At the GGA-PBE level, rhombohedral ZnSiPBi in R3m, No. 160 (at 0.5 gigapascals) shows a volume of 24.9 A^3/atom.
At the GGA-PBEsol level, CaCoSi2O6 in C2/c (-2% uniaxial strain along [010]) shows a volume of 10.8 A^3/atom. Experimentally, unstrained CaCoSi2O6 (C2/c) has a volume of 11.09 Å³/atom (diffraction).